Within AM05, BaRbSbCl₆ (P312) is found to have an atomic volume of 39 Å3/atom.

Bi₃O₄I (P4/mmm) was studied in r2SCAN, where its atomic volume equals 19 Å3/atom.

Within SCAN+rVV10, Mg2BiSbO6 (R-3) is found to have an atomic volume of 12 Å3/atom.

In the lab, WO3 (P21/c) shows a volume of 13.24 Å³/atom (diffraction). Within r2SCAN, WO3 (P-421m) is found to have an atomic volume of 14 Å3/atom.

BiInTl₃Ba₄As₃ (Cm) was studied in MACE-MPA-0+D3(BJ) (machine-learned potential), where its atomic volume equals 35 Å3/atom.

Within r²SCAN+SOC, InRhIrTi (I-4m2) is found to have an atomic volume of 16 Å3/atom.

CdZn₂BeSeTe₃ (Pm) (at 8 gigapascals) was studied in HSE12, where its atomic volume equals 24 Å3/atom.

As measured, unstrained CuAlSe2 (I-42d) has a volume of 21.54 Å³/atom (diffraction). Within LDA, CuAu-ordered CuAlSe2 (P-4m2) (+0.8% uniaxial strain along [110]) is found to have an atomic volume of 20 Å3/atom.